Simulation summary

We ran GGA-PBEsol on AlGaP2 in P-4m2 (under uniaxial strain of -0.75% in the [110] direction) and found that its E(ε) − E(0) is 0.321 meV/atom and its uniaxial stress σ (positive in tension) is -0.659 GPa. When K2FeTe2O6 in C2/m is calculated with r²SCAN, the magnetic moment per atom is 0.00 μB per atom. When CoIn2 in I4/mmm is calculated with SevenNet-0 (machine-learned potential) (remark: without LO-TO splitting), the ω_max(Γ) is 137 1/cm. When Sn2GeSi in Pmm2 (+1.5% (001) biaxial strain) is calculated with GFN1-xTB (tight binding), the average volume per atom is 27.9 Å^3/atom. We ran GGA-PBEsol on FeAs in F-43m (remark: doubtful) and found that its formation energy from the elements is 0.32 eV atom⁻¹. In experiments on FeAs (westerveldite, Pnma), the formation enthalpy is -43.51 kJ/mol (298.15 K). We ran GGA-PBEsol on Cu3HgC in Pm-3m and found that its density of states within about 0.2 eV of the Fermi energy is 0.296 states/eV per atom. We ran PBE+U on CoBi2MnO6 in C2/c and found that its highest spin moment of any atom is 3.310 Bohr magnetons. We ran GGA-PBE on ScBi2FeO6 in R3 (remark: doubtful) and found that its electron effective mass is 3.80 m0. We ran GW (G₀W₀@PBE) on 2H-SiC in P63mc (at 12 GPa, started as wurtzite) and found that its calculated band gap E_g is 3.07 eV. In the lab, SiC (P63mc) at ambient pressure shows a band gap of 3.33 eV (optical). When Pb2TiSnO6 in P4/mmm (P = 6 GPa) is calculated with GGA-PBE, the volume change is -3.446 %. We ran DFT-LDA on TiN (titanium nitride) and found that its average volume per atom is 9.1 Å^3/atom. In the lab, it shows a volume of 9.51 Å³/atom (diffraction). We ran GGA-PBEsol on zinc blende aluminum nitride (under uniaxial strain of +1.6% in the [111] direction) and found that its lattice parameter a is 4.394 Å, its volumetric mass density is 3.209 g/cm³, its nearest-neighbor distance averaged over all atoms is 1.899 Å, its minimum distance from N to its nearest neighbors is 1.899 Å, its maximum distance from N to its first-shell neighbors is 1.914 Å and its mean strain normal to the load axis is -0.234 %. Measurements on unstrained AlN (2H, P63mc) find a density of 3.26 g/cm³. Measurements on unstrained AlN (zincblende, F-43m) find a = 4.36 Å. When a sheet of BiSBr is calculated with DFT-LDA, the calculated lowest direct bandgap is 1.741 eV. When As4N3F3 in C2/m is calculated with SevenNet-0 (machine-learned potential), the average volume per atom is 13.6 Å^3/atom. We ran HSE on a sheet of Zr2S3Se and found that its IP is 6.54 eV. When CsKH6GeO6 in R3 is calculated with r²SCAN, the average volume per atom is 11.1 Å^3/atom.